Relaxed structures from a DFT study of interstitial Ni in Sb2Te3 (R-3m)

They can include metastable forms and reference structures, such as a clean host or a free molecule. Learned potentials proposed many of the starting structures, and made any amorphous part.

A periodic cell (1 Ni, 20 Sb and 30 Te atoms, charge +1, net moment 1 μB), relaxed in HSE06 with forces of up to 0.13 eV/Å left:
51
Lattice="10.7161 -3.7122 0 -4.2864 2.4748 -10.3073 0 14.8487 0" pbc="T T T"
Te 6.416 -1.191 -10.292
Te -0.009 2.522 -10.288
Te -2.152 6.222 -10.261
Te 2.127 6.224 -10.293
Te -0.018 9.932 -10.251
Te 4.259 9.917 -10.305
Te -2.167 13.638 -10.292
Te 2.121 13.649 -10.297
Sb 2.162 1.226 -8.358
Sb 6.465 8.707 -8.381
Sb 4.283 12.338 -8.356
Sb 6.389 1.205 -8.295
Sb -0.031 5.02 -8.309
Sb 4.276 4.992 -8.331
Sb -2.155 8.736 -8.347
Sb 2.07 8.694 -8.346
Sb -0.004 12.407 -8.301
Sb -2.126 16.108 -8.348
Te 4.25 -0.001 -6.662
Te -2.172 11.197 -6.651
Te 2.114 11.172 -6.652
Te 6.408 11.159 -6.674
Te -0.013 14.901 -6.659
Te -2.185 3.759 -6.645
Te 2.165 3.784 -6.603
Te 6.352 3.796 -6.606
Te -0.065 7.493 -6.64
Te 4.254 7.463 -6.634
Ni 4.271 5.047 -5.224
Te 2.195 6.173 -3.653
Te 6.361 6.181 -3.673
Te 6.425 -1.195 -3.625
Te -0.007 2.488 -3.633
Te 4.288 2.534 -3.624
Te 8.598 2.476 -3.641
Te 0.006 9.913 -3.643
Te 8.553 9.924 -3.627
Te 4.285 9.961 -3.643
Te 2.127 13.658 -3.626
Sb 8.571 4.937 -1.967
Sb 2.131 8.736 -1.998
Sb 6.385 8.723 -1.991
Sb 4.264 12.473 -1.952
Sb 8.542 -2.419 -1.944
Sb 2.096 1.277 -1.943
Sb 6.449 1.281 -1.939
Sb -0.004 4.953 -1.941
Sb 4.271 4.967 -1.855
Sb -0.055 12.41 -1.944
Te 8.56 0.038 -0.016
Te 10.692 3.744 -0.031

A periodic cell (1 Ni, 20 Sb and 30 Te atoms), relaxed in HSE06:
51
Lattice="10.7161 -3.7122 0 -4.2864 2.4748 -10.3073 0 14.8487 0" pbc="T T T"
Te 4.268 2.469 -10.288
Te -2.151 6.21 -10.29
Te 2.138 6.196 -10.302
Sb 2.149 1.218 -8.356
Sb 6.394 8.609 -8.392
Sb 0.085 12.295 -8.382
Sb 6.425 1.253 -8.297
Sb 4.25 4.941 -8.296
Sb -0.006 4.957 -8.33
Sb 2.154 8.639 -8.274
Sb -2.15 8.665 -8.348
Sb 4.33 12.347 -8.341
Sb -2.124 16.144 -8.341
Ni -2.13 13.547 -7.812
Te 4.274 -0.008 -6.659
Te 2.097 3.697 -6.653
Te -0.034 7.457 -6.655
Te -2.159 3.812 -6.61
Te 6.399 3.756 -6.643
Te 4.217 7.404 -6.606
Te 2.194 11.126 -6.612
Te 6.475 11.115 -6.637
Te -2.163 11.183 -6.618
Te -0.062 14.838 -6.643
Te 6.48 -1.225 -3.652
Te 8.595 2.477 -3.654
Te 6.435 6.174 -3.652
Te 4.286 9.9 -3.651
Te 0.036 2.457 -3.648
Te 4.311 2.459 -3.644
Te 2.139 6.153 -3.636
Te 0.006 9.903 -3.629
Te 8.57 9.889 -3.643
Te 2.177 13.622 -3.627
Sb 8.579 -2.472 -1.961
Sb 2.144 1.251 -1.974
Sb -0.01 4.95 -1.964
Sb 4.275 4.939 -1.96
Sb 8.558 4.951 -1.989
Sb 2.13 8.649 -1.963
Sb 6.423 8.658 -1.976
Sb 4.329 12.396 -2.003
Sb 6.429 1.26 -1.939
Sb -0.032 12.396 -1.949
Te 2.166 11.165 -0.066
Te 0 0.03 -0.001
Te 4.318 0.016 -0.006
Te 10.699 3.68 -0.012
Te 4.279 7.405 -0.016
Te 8.552 7.441 -0.021
Te 6.468 11.14 -0.002

A periodic cell (1 Ni, 20 Sb and 30 Te atoms, charge +4), relaxed in HSE06:
51
Lattice="10.7161 -3.7122 0 -4.2864 2.4748 -10.3073 0 14.8487 0" pbc="T T T"
Te 0.009 2.437 -10.305
Te -4.252 2.479 -10.29
Te 4.261 2.482 -10.255
Te -2.147 6.177 -10.299
Te -0.02 9.867 -10.301
Te 2.161 13.557 -10.278
Sb 2.294 1.336 -8.422
Sb -2.164 8.5 -8.394
Sb 6.388 8.648 -8.378
Sb 4.204 12.402 -8.39
Sb -2.144 16.101 -8.381
Sb 6.464 1.168 -8.257
Sb 0.023 4.911 -8.329
Sb 2.12 8.625 -8.322
Sb 0.051 12.342 -8.324
Sb 4.307 4.986 -8.233
Te -0.038 7.411 -6.656
Te -2.139 11.13 -6.651
Te 2.124 11.129 -6.651
Te 4.296 -0.014 -6.649
Te -2.139 3.688 -6.635
Te 2.143 3.716 -6.631
Te 6.432 3.713 -6.615
Te 4.262 7.459 -6.61
Te 6.419 11.083 -6.611
Te -0.139 14.739 -6.555
Ni -2.198 13.539 -5.942
Te 6.468 -1.265 -3.703
Te 4.297 2.454 -3.693
Te 8.576 2.453 -3.691
Te 2.152 6.167 -3.71
Te 6.449 6.158 -3.695
Te 0.027 9.864 -3.668
Te 4.287 9.856 -3.698
Te 2.179 13.58 -3.662
Te 0.007 2.447 -3.649
Te 8.548 9.878 -3.531
Sb 0.039 5.016 -2.084
Sb 8.573 -2.373 -1.97
Sb 2.162 1.213 -1.995
Sb 6.422 1.265 -2.021
Sb 4.325 4.903 -1.977
Sb 8.586 4.947 -1.963
Sb 6.303 8.56 -1.978
Sb 2.129 8.652 -2.02
Sb 4.316 12.39 -2.038
Sb 0.109 12.293 -1.884
Te 6.425 3.687 -0.025
Te 10.682 3.689 -0.015
Te 8.57 7.403 -0.012
Te 2.145 11.111 -0.007

A periodic cell (1 Ni, 20 Sb and 30 Te atoms, charge +4, net moment 2 μB), relaxed in HSE06 with forces of up to 0.11 eV/Å left:
51
Lattice="10.7161 -3.7122 0 -4.2864 2.4748 -10.3073 0 14.8487 0" pbc="T T T"
Te -4.283 2.485 -10.296
Te -0.025 9.851 -10.284
Te 4.277 2.546 -10.238
Te 2.127 13.556 -10.232
Sb 2.282 1.374 -8.468
Sb -2.171 8.452 -8.46
Sb 4.136 12.448 -8.489
Sb 6.389 8.631 -8.382
Sb -2.164 16.092 -8.391
Sb 0.007 4.912 -8.327
Sb 2.098 8.614 -8.299
Sb 6.427 1.184 -8.247
Sb 4.309 4.998 -8.203
Sb 0.01 12.327 -8.244
Te 4.24 0.026 -6.669
Te -0.042 7.383 -6.659
Te -2.191 10.992 -6.654
Te 2.139 11.122 -6.653
Te -2.156 3.697 -6.631
Te 2.135 3.736 -6.62
Te 6.429 3.712 -6.597
Te 4.279 7.483 -6.596
Te 6.512 11.055 -6.638
Te -0.069 14.841 -6.596
Ni -2.127 13.464 -5.863
Te 6.469 -1.234 -3.704
Te 0.006 2.443 -3.683
Te 8.589 2.441 -3.714
Te 4.303 2.453 -3.703
Te 6.445 6.131 -3.679
Te 2.194 6.159 -3.718
Te 4.288 9.857 -3.696
Te 2.162 13.569 -3.689
Te 0.026 9.864 -3.645
Te 8.557 9.934 -3.365
Sb 2.175 1.213 -2.054
Sb 0.077 5.016 -2.117
Sb 4.275 12.413 -2.105
Sb 6.429 1.27 -2.027
Sb 8.595 4.93 -1.989
Sb 6.305 8.563 -1.969
Sb 2.138 8.655 -2.01
Sb 8.589 -2.317 -1.945
Sb 4.339 4.913 -1.948
Sb 0.101 12.286 -1.828
Te 4.285 -0.022 -0.035
Te 2.129 3.66 -0.019
Te 6.425 3.684 -0.012
Te 10.698 3.661 -0.025
Te 8.578 7.38 -0.012
Te 2.181 11.105 -0.009

A periodic cell (1 Ni, 20 Sb and 30 Te atoms, charge +3, net moment 3 μB), relaxed in HSE06:
51
Lattice="10.7161 -3.7122 0 -4.2864 2.4748 -10.3073 0 14.8487 0" pbc="T T T"
Te 4.296 2.536 -10.26
Te -0.013 9.861 -10.279
Te -4.255 17.307 -10.286
Te 2.135 13.575 -10.244
Sb 2.264 1.382 -8.52
Sb -2.172 8.431 -8.524
Sb 4.125 12.474 -8.496
Sb 6.379 8.648 -8.414
Sb -2.19 16.103 -8.401
Sb 6.424 1.182 -8.253
Sb 0.014 4.906 -8.349
Sb 2.083 8.623 -8.306
Sb 4.302 5.006 -8.22
Sb -0.001 12.344 -8.187
Te 4.251 0.024 -6.692
Te 2.146 3.736 -6.651
Te -0.041 7.379 -6.693
Te -2.188 11.008 -6.663
Te 6.524 11.035 -6.669
Te -2.155 3.697 -6.649
Te 6.432 3.706 -6.635
Te 4.283 7.472 -6.619
Te 2.146 11.125 -6.647
Te -0.029 14.858 -6.57
Ni -2.076 13.472 -5.881
Te 6.481 -1.223 -3.675
Te 0.001 2.419 -3.696
Te 8.584 2.447 -3.712
Te 4.311 2.46 -3.695
Te 6.444 6.137 -3.672
Te 2.197 6.163 -3.709
Te 4.286 9.848 -3.69
Te 2.17 13.548 -3.707
Te 0.038 9.863 -3.643
Te 8.559 9.92 -3.378
Sb 2.154 1.197 -2.116
Sb 0.058 5.028 -2.125
Sb 4.259 12.407 -2.086
Sb 6.397 1.274 -1.995
Sb 8.588 4.93 -2
Sb 2.106 8.648 -1.986
Sb 6.301 8.572 -1.997
Sb 8.553 -2.323 -1.935
Sb 4.307 4.931 -1.917
Sb 0.072 12.266 -1.808
Te -0.006 7.352 -0.058
Te 4.305 -0.023 -0.045
Te 2.138 3.649 -0.035
Te 6.436 3.707 -0.008
Te 8.595 7.381 -0.017
Te 2.192 11.104 -0.02

A periodic cell (1 Ni, 20 Sb and 30 Te atoms, charge +2), relaxed in HSE06:
51
Lattice="10.7161 -3.7122 0 -4.2864 2.4748 -10.3073 0 14.8487 0" pbc="T T T"
Te 4.25 2.445 -10.279
Te -2.178 6.189 -10.261
Te 6.441 13.577 -10.238
Sb 2.268 1.286 -8.509
Sb -2.122 8.412 -8.455
Sb 0.035 4.924 -8.434
Sb 4.277 12.379 -8.374
Sb 6.381 1.202 -8.296
Sb 4.265 4.919 -8.323
Sb 2.125 8.632 -8.315
Sb 6.415 8.681 -8.341
Sb -2.233 16.206 -8.306
Sb -0.086 12.462 -7.919
Te 4.261 -0.044 -6.676
Te 2.174 3.696 -6.723
Te 6.403 3.679 -6.669
Te -2.194 3.756 -6.658
Te -0.026 7.343 -6.71
Te 4.248 7.419 -6.665
Te 6.4 11.095 -6.667
Te 2.096 11.095 -6.589
Te -2.246 11.198 -6.53
Te -0.04 15.405 -6.26
Ni -1.235 13.374 -5.859
Te -0.004 2.195 -3.866
Te 6.442 -1.323 -3.687
Te 4.323 2.369 -3.748
Te 8.53 2.488 -3.735
Te 6.385 6.173 -3.684
Te 2.15 6.255 -3.699
Te 4.27 9.874 -3.672
Te 2.153 13.472 -3.697
Te 8.585 9.816 -3.567
Te -0.015 9.92 -3.639
Sb 2.216 1.096 -2.224
Sb -0.013 5.138 -2.172
Sb 8.447 -2.545 -1.988
Sb 6.367 1.249 -2.015
Sb 8.55 5.005 -2.017
Sb 6.331 8.616 -1.998
Sb 2.121 8.711 -1.959
Sb 4.326 12.33 -1.968
Sb 4.266 5.051 -1.913
Sb 0.068 12.28 -1.822
Te -0.022 7.292 -0.16
Te 4.266 7.375 -0.073
Te 6.414 11.092 -0.061
Te 4.272 -0.018 -0.05
Te 6.402 3.692 -0.031
Te 8.549 7.357 -0.025
Te 2.153 11.091 -0.002

A periodic cell (1 Ni, 20 Sb and 30 Te atoms, charge +2, net moment 2 μB), relaxed in DD-RSH-CAM with forces of up to 0.11 eV/Å left:
51
Lattice="10.7161 -3.7122 0 -4.2864 2.4748 -10.3073 0 14.8487 0" pbc="T T T"
Te 0.006 2.482 -10.304
Te 2.156 6.208 -10.294
Te -0.01 9.898 -10.261
Te 2.145 13.627 -10.249
Sb 6.447 8.671 -8.499
Sb 4.308 4.88 -8.352
Sb 0.024 12.447 -8.352
Sb -2.086 16.102 -8.377
Sb 6.432 1.146 -8.333
Sb 2.159 1.251 -8.287
Sb 0.036 4.961 -8.336
Sb -2.182 8.559 -8.302
Sb 2.101 8.712 -8.336
Sb 4.242 12.374 -8.34
Te 4.317 7.443 -6.667
Te 6.427 11.103 -6.684
Te -2.202 11.159 -6.68
Te 4.269 -0.002 -6.622
Te -2.138 3.701 -6.646
Te 2.15 3.743 -6.625
Te 6.398 3.658 -6.637
Te -0.026 7.448 -6.622
Te 2.095 11.179 -6.633
Te -0.011 14.886 -6.632
Ni 6.436 8.658 -5.157
Te 6.462 -1.185 -3.677
Te -0.005 2.446 -3.687
Te 4.282 2.484 -3.666
Te 8.591 2.476 -3.688
Te 2.156 6.149 -3.679
Te 0.05 9.857 -3.678
Te 2.171 13.585 -3.69
Te 6.434 6.22 -3.624
Te 4.346 9.874 -3.632
Te 8.546 9.878 -3.642
Sb 8.553 -2.406 -1.968
Sb 2.109 1.222 -1.978
Sb 6.428 1.327 -1.977
Sb -0.016 4.937 -2.019
Sb 8.621 4.948 -1.972
Sb 2.123 8.591 -1.96
Sb 0.043 12.322 -1.972
Sb 4.325 12.47 -2.011
Sb 4.228 4.932 -1.937
Sb 6.415 8.651 -1.805
Te 0.001 7.408 -0.06
Te 8.573 -0.001 -0.003
Te 2.138 3.704 -0.007
Te 8.574 7.424 -0.001
Te 2.155 11.136 -0.049
Te 10.705 11.114 -0.018

A periodic cell (1 Ni, 20 Sb and 30 Te atoms, charge +1, net moment 1 μB), relaxed in DD-RSH-CAM with forces of up to 0.11 eV/Å left:
51
Lattice="10.7161 -3.7122 0 -4.2864 2.4748 -10.3073 0 14.8487 0" pbc="T T T"
Te 6.408 -1.206 -10.287
Te -0.011 2.518 -10.294
Te -2.164 6.225 -10.271
Te 2.125 6.224 -10.293
Te -0.023 9.944 -10.269
Te 4.262 9.921 -10.301
Te 2.123 13.65 -10.296
Te -2.155 13.655 -10.299
Sb 4.291 4.99 -8.379
Sb 6.46 8.709 -8.371
Sb 2.152 1.232 -8.342
Sb 6.391 1.205 -8.287
Sb -0.029 5.007 -8.303
Sb -2.144 8.728 -8.332
Sb 2.09 8.703 -8.338
Sb -0.008 12.415 -8.289
Sb 4.273 12.358 -8.329
Sb -2.137 16.116 -8.323
Te 4.247 0.011 -6.626
Te -2.179 3.76 -6.613
Te 2.143 3.764 -6.617
Te 6.368 3.781 -6.615
Te -0.05 7.484 -6.619
Te 4.261 7.498 -6.642
Te -2.175 11.196 -6.627
Te 2.105 11.179 -6.623
Te 6.408 11.169 -6.645
Te -0.021 14.905 -6.625
Ni 4.269 5.03 -5.2
Te 6.436 -1.204 -3.655
Te -0.003 2.489 -3.655
Te 8.584 2.483 -3.662
Te 2.175 6.188 -3.658
Te 6.391 6.201 -3.667
Te 0.001 9.917 -3.669
Te 8.561 9.92 -3.658
Te 4.29 9.953 -3.672
Te 2.13 13.646 -3.65
Te 4.279 2.5 -3.632
Sb 8.547 -2.439 -1.967
Sb -0.022 4.959 -1.954
Sb 8.566 4.952 -1.971
Sb 2.138 8.743 -2.002
Sb 6.39 8.722 -1.986
Sb -0.04 12.407 -1.964
Sb 4.272 12.457 -1.969
Sb 2.093 1.265 -1.94
Sb 6.435 1.271 -1.947
Sb 4.251 4.975 -1.854
Te 8.563 0.031 -0.003
Te 10.702 3.742 -0.017

A periodic cell (1 Ni, 20 Sb and 30 Te atoms), relaxed in DD-RSH-CAM with forces of up to 0.25 eV/Å left:
51
Lattice="10.7161 -3.7122 0 -4.2864 2.4748 -10.3073 0 14.8487 0" pbc="T T T"
Te 4.271 2.47 -10.289
Te -2.151 6.208 -10.291
Te 2.139 6.196 -10.302
Sb 6.396 8.614 -8.383
Sb 0.084 12.292 -8.371
Sb 2.153 1.223 -8.349
Sb 6.423 1.255 -8.29
Sb 4.25 4.942 -8.29
Sb -0.004 4.96 -8.324
Sb 2.152 8.641 -8.268
Sb -2.151 8.663 -8.339
Sb 4.323 12.352 -8.335
Sb -2.128 16.149 -8.333
Ni -2.129 13.549 -7.786
Te 4.27 -0.007 -6.628
Te 2.094 3.698 -6.622
Te -2.161 3.807 -6.584
Te 6.397 3.757 -6.613
Te 4.22 7.408 -6.58
Te -0.037 7.457 -6.625
Te 2.188 11.13 -6.583
Te 6.461 11.123 -6.62
Te -2.163 11.174 -6.597
Te -0.052 14.84 -6.63
Te 6.479 -1.228 -3.68
Te 0.038 2.454 -3.676
Te 4.315 2.459 -3.673
Te 8.596 2.475 -3.684
Te 2.141 6.154 -3.664
Te 6.437 6.172 -3.684
Te 0.006 9.902 -3.661
Te 4.289 9.898 -3.685
Te 8.575 9.884 -3.668
Te 2.178 13.621 -3.658
Sb 8.579 -2.473 -1.97
Sb 2.147 1.249 -1.98
Sb -0.009 4.948 -1.971
Sb 4.277 4.939 -1.969
Sb 8.559 4.951 -1.995
Sb 2.13 8.655 -1.97
Sb 6.421 8.656 -1.983
Sb -0.023 12.392 -1.954
Sb 4.324 12.391 -2.008
Sb 6.43 1.258 -1.947
Te 2.169 11.166 -0.055
Te -0.001 0.03 -0.001
Te 4.316 0.015 -0.005
Te 10.699 3.681 -0.011
Te 4.279 7.404 -0.016
Te 8.552 7.44 -0.021
Te 6.464 11.141 -0.002

A periodic cell (1 Ni, 20 Sb and 30 Te atoms), relaxed in DD-RSH-CAM with forces of up to 0.12 eV/Å left:
51
Lattice="10.7161 -3.7122 0 -4.2864 2.4748 -10.3073 0 14.8487 0" pbc="T T T"
Te 0.004 2.513 -10.3
Te 2.134 6.185 -10.301
Te 6.41 6.161 -10.297
Te 0.016 9.872 -10.286
Sb 2.152 1.215 -8.364
Sb -2.137 8.631 -8.373
Sb 0.217 12.226 -8.417
Sb 4.369 12.368 -8.378
Sb 6.402 1.278 -8.336
Sb 4.254 4.891 -8.333
Sb 0.032 4.987 -8.348
Sb 6.317 8.518 -8.345
Sb 2.166 8.602 -8.321
Sb -2.098 16.328 -8.296
Ni -2.138 13.6 -7.494
Te 4.26 0.01 -6.668
Te 2.107 3.701 -6.659
Te 6.379 3.729 -6.644
Te -2.175 3.856 -6.592
Te 4.211 7.372 -6.6
Te -0.017 7.454 -6.644
Te -2.187 11.035 -6.607
Te 2.188 11.115 -6.641
Te 6.38 11.205 -6.576
Te -0.013 14.977 -6.574
Te 6.445 -1.228 -3.676
Te 0.032 2.471 -3.69
Te 4.303 2.462 -3.688
Te 8.593 2.469 -3.674
Te 2.147 6.166 -3.654
Te 6.438 6.169 -3.67
Te 8.584 9.873 -3.698
Te 0.023 9.902 -3.622
Te 4.279 9.916 -3.639
Te 2.169 13.589 -3.645
Sb 8.577 -2.465 -2.049
Sb 2.159 1.246 -1.994
Sb 6.437 1.242 -1.996
Sb 0.003 4.926 -1.974
Sb 4.265 4.924 -1.996
Sb 8.561 4.96 -1.988
Sb 6.436 8.682 -2.023
Sb 2.119 8.669 -1.938
Sb 0 12.384 -1.913
Sb 4.27 12.39 -1.935
Te 0.004 0.041 0
Te 8.557 -0.01 -0.012
Te 2.141 3.7 -0.029
Te 8.569 7.412 -0.007
Te 6.45 11.126 -0.011
Te 2.134 11.164 -0.013

A periodic cell (1 Ni, 20 Sb and 30 Te atoms, charge +4), relaxed in DD-RSH-CAM:
51
Lattice="10.7161 -3.7122 0 -4.2864 2.4748 -10.3073 0 14.8487 0" pbc="T T T"
Te -4.273 2.478 -10.293
Te -0.026 9.844 -10.289
Te -2.096 13.575 -10.301
Te 4.287 2.56 -10.243
Te 2.124 13.564 -10.249
Sb 2.281 1.352 -8.462
Sb -2.185 8.46 -8.461
Sb 4.151 12.422 -8.452
Sb 6.365 8.619 -8.386
Sb -2.158 16.096 -8.378
Sb 0.003 4.911 -8.313
Sb 2.098 8.613 -8.287
Sb 0.017 12.318 -8.271
Sb 6.425 1.19 -8.241
Sb 4.295 4.994 -8.205
Te -2.207 10.998 -6.655
Te 4.249 0.017 -6.635
Te -2.16 3.696 -6.604
Te 2.138 3.73 -6.598
Te 6.424 3.717 -6.573
Te -0.048 7.396 -6.633
Te 4.267 7.475 -6.571
Te 2.138 11.12 -6.627
Te 6.43 11.073 -6.627
Te -0.006 14.859 -6.598
Ni -2.121 13.532 -5.882
Te 6.467 -1.24 -3.713
Te 0.012 2.443 -3.701
Te 4.306 2.447 -3.731
Te 8.589 2.438 -3.736
Te 6.44 6.13 -3.713
Te 2.199 6.163 -3.749
Te 0.034 9.859 -3.679
Te 4.298 9.865 -3.712
Te 2.162 13.564 -3.71
Te 8.577 9.933 -3.344
Sb 2.168 1.206 -2.057
Sb 0.081 5.002 -2.123
Sb 4.285 12.4 -2.082
Sb 6.43 1.265 -2.027
Sb 4.328 4.905 -1.979
Sb 8.592 4.929 -2.004
Sb 6.31 8.563 -1.965
Sb 2.14 8.654 -2.016
Sb 8.584 -2.309 -1.925
Sb 0.115 12.284 -1.841
Te 4.286 -0.03 -0.018
Te 2.131 3.651 -0.021
Te 6.427 3.686 -0.011
Te 10.697 3.676 -0.031
Te 8.57 7.393 -0.018

A periodic cell (1 Ni, 20 Sb and 30 Te atoms, charge +4, net moment 2 μB), relaxed in DD-RSH-CAM:
51
Lattice="10.7161 -3.7122 0 -4.2864 2.4748 -10.3073 0 14.8487 0" pbc="T T T"
Te -4.275 2.474 -10.289
Te -0.029 9.842 -10.275
Te -2.094 13.568 -10.299
Te 2.114 13.581 -10.251
Te 4.305 2.568 -10.245
Sb 2.296 1.365 -8.481
Sb -2.177 8.434 -8.487
Sb 4.131 12.444 -8.483
Sb 6.378 8.618 -8.382
Sb -2.161 16.109 -8.391
Sb 0.003 4.913 -8.314
Sb 2.09 8.61 -8.279
Sb 0.026 12.307 -8.272
Sb 6.421 1.186 -8.236
Sb 4.29 4.994 -8.198
Te 6.423 11.111 -6.658
Te 4.241 0.02 -6.641
Te -2.156 3.704 -6.604
Te 2.136 3.728 -6.6
Te 6.424 3.717 -6.588
Te -0.053 7.389 -6.637
Te 4.273 7.475 -6.57
Te -2.194 10.962 -6.648
Te 2.146 11.117 -6.626
Te 0.015 14.885 -6.629
Ni -2.123 13.521 -5.866
Te 6.475 -1.237 -3.705
Te 0.016 2.445 -3.71
Te 4.3 2.444 -3.731
Te 8.581 2.441 -3.741
Te 6.442 6.127 -3.707
Te 2.197 6.157 -3.746
Te 0.027 9.864 -3.68
Te 4.289 9.861 -3.718
Te 2.17 13.562 -3.714
Te 8.562 9.924 -3.28
Sb 2.17 1.195 -2.067
Sb 0.078 5.003 -2.125
Sb 4.279 12.399 -2.087
Sb 6.431 1.269 -2.02
Sb 4.329 4.908 -1.973
Sb 8.591 4.928 -2.01
Sb 6.294 8.559 -1.951
Sb 2.136 8.653 -2.013
Sb 8.592 -2.3 -1.912
Sb 0.114 12.284 -1.826
Te 4.287 -0.027 -0.017
Te 2.13 3.635 -0.028
Te 6.424 3.69 -0.002
Te 10.701 3.667 -0.022
Te 8.576 7.39 -0.007

A periodic cell (1 Ni, 20 Sb and 30 Te atoms, charge +3, net moment 3 μB), relaxed in DD-RSH-CAM with forces of up to 0.12 eV/Å left:
51
Lattice="10.7161 -3.7122 0 -4.2864 2.4748 -10.3073 0 14.8487 0" pbc="T T T"
Te 4.319 2.575 -10.266
Te -0.032 9.847 -10.266
Te 2.111 13.593 -10.252
Te -4.258 17.31 -10.284
Sb 2.26 1.366 -8.514
Sb -2.179 8.424 -8.522
Sb 4.152 12.457 -8.489
Sb 6.375 8.633 -8.412
Sb -2.17 16.116 -8.402
Sb 0.013 4.903 -8.335
Sb 2.092 8.611 -8.29
Sb 6.416 1.196 -8.247
Sb 4.295 5.003 -8.217
Sb 0.036 12.31 -8.236
Te 4.24 0.018 -6.665
Te -0.049 7.376 -6.665
Te -2.186 10.961 -6.66
Te 6.432 11.102 -6.671
Te -2.159 3.697 -6.622
Te 2.145 3.732 -6.621
Te 6.421 3.708 -6.602
Te 4.281 7.475 -6.587
Te 2.161 11.118 -6.62
Te 0.061 14.904 -6.603
Ni -2.088 13.512 -5.897
Te 6.476 -1.23 -3.696
Te 0.007 2.428 -3.732
Te 4.311 2.449 -3.732
Te 8.588 2.446 -3.738
Te 6.431 6.143 -3.681
Te 2.204 6.167 -3.738
Te 0.031 9.868 -3.67
Te 4.296 9.853 -3.708
Te 2.157 13.532 -3.74
Te 8.563 9.928 -3.294
Sb 2.155 1.186 -2.132
Sb 0.065 5.002 -2.132
Sb 4.258 12.394 -2.085
Sb 6.416 1.271 -2.013
Sb 4.299 4.916 -1.951
Sb 8.584 4.927 -2.014
Sb 2.111 8.649 -1.998
Sb 6.288 8.574 -1.958
Sb 8.559 -2.293 -1.911
Sb 0.083 12.266 -1.813
Te -0.004 7.37 -0.051
Te 4.295 -0.024 -0.044
Te 2.129 3.622 -0.04
Te 6.43 3.706 -0.004
Te 8.585 7.381 -0.01
Te 2.206 11.091 0

A periodic cell (1 Ni, 20 Sb and 30 Te atoms, charge +2), relaxed in DD-RSH-CAM:
51
Lattice="10.7161 -3.7122 0 -4.2864 2.4748 -10.3073 0 14.8487 0" pbc="T T T"
Te 4.309 2.534 -10.277
Te -0.034 9.865 -10.287
Te -2.086 13.571 -10.3
Te -4.252 17.305 -10.284
Te 2.143 13.592 -10.245
Sb 2.251 1.357 -8.468
Sb -2.172 8.432 -8.513
Sb 4.172 12.454 -8.47
Sb 0.017 4.924 -8.363
Sb 6.414 8.626 -8.402
Sb -2.145 16.126 -8.373
Sb 6.42 1.19 -8.262
Sb 2.107 8.638 -8.308
Sb 0.03 12.347 -8.279
Sb 4.281 4.991 -8.242
Te 4.26 -0.004 -6.66
Te -0.047 7.392 -6.683
Te -2.189 11.013 -6.681
Te -2.142 3.71 -6.632
Te 2.139 3.736 -6.626
Te 6.416 3.701 -6.629
Te 4.271 7.461 -6.617
Te 2.147 11.119 -6.639
Te 6.499 11.06 -6.648
Te 0.019 14.89 -6.594
Ni -2.069 13.498 -5.901
Te 6.495 -1.237 -3.678
Te 0.014 2.412 -3.738
Te 4.316 2.442 -3.719
Te 8.582 2.454 -3.721
Te 2.174 6.169 -3.722
Te 6.406 6.161 -3.664
Te 0.006 9.881 -3.652
Te 4.298 9.865 -3.681
Te 2.173 13.529 -3.728
Te 8.589 9.897 -3.373
Sb 2.142 1.178 -2.13
Sb 0.032 5.013 -2.112
Sb 4.269 12.389 -2.066
Sb 6.407 1.272 -1.971
Sb 4.272 4.912 -1.977
Sb 8.557 4.934 -1.998
Sb 2.09 8.657 -1.972
Sb 8.579 -2.313 -1.935
Sb 6.299 8.579 -1.943
Sb 0.054 12.27 -1.826
Te -0.02 7.364 -0.067
Te 4.317 -0.026 -0.027
Te 2.12 3.62 -0.031
Te 6.424 3.707 -0.012
Te 8.571 7.39 -0.017

A periodic cell (20 Sb and 30 Te atoms), relaxed in HSE06:
50
Lattice="10.7161 -3.7122 0 -4.2864 2.4748 -10.3073 0 14.8487 0" pbc="T T T"
Te 4.29 2.47 -10.303
Sb 2.143 1.243 -8.405
Sb 0.011 4.933 -8.366
Sb -2.14 8.641 -8.401
Sb 4.325 12.393 -8.377
Sb -2.13 16.08 -8.356
Sb 6.433 1.223 -8.349
Sb 4.291 4.931 -8.345
Sb 2.146 8.644 -8.321
Sb 6.442 8.653 -8.337
Sb 0.01 12.363 -8.294
Te 4.29 0 -6.691
Te -2.146 3.707 -6.679
Te 2.134 3.709 -6.686
Te 6.42 3.714 -6.683
Te -0.02 7.426 -6.681
Te 4.274 7.437 -6.657
Te -2.162 11.132 -6.67
Te 2.128 11.149 -6.665
Te 6.418 11.146 -6.678
Te -0.003 14.848 -6.68
Te 8.595 2.45 -3.656
Te 4.318 2.462 -3.655
Te 6.448 6.167 -3.658
Te 0.018 9.886 -3.654
Te 4.294 9.882 -3.657
Te 8.592 9.888 -3.652
Te 2.162 13.594 -3.658
Te 6.461 -1.255 -3.649
Te 0.025 2.468 -3.65
Te 2.166 6.169 -3.646
Sb 8.553 -2.49 -1.959
Sb 2.155 1.243 -2.038
Sb 6.436 1.246 -1.979
Sb 0.015 4.968 -1.976
Sb 8.574 4.966 -1.986
Sb 2.129 8.668 -1.956
Sb 6.446 8.661 -1.984
Sb 4.288 12.361 -1.988
Sb 4.285 4.972 -1.938
Sb -0.008 12.365 -1.948
Te 4.296 -0.012 -0.002
Te 2.154 3.709 -0.011
Te 6.435 3.711 -0.009
Te 0.002 7.428 -0.003
Te 4.294 7.421 -0.019
Te 8.575 7.413 -0.028
Te 2.143 11.134 -0.024
Te 6.433 11.125 -0.019
Te 0.009 14.832 -0.001
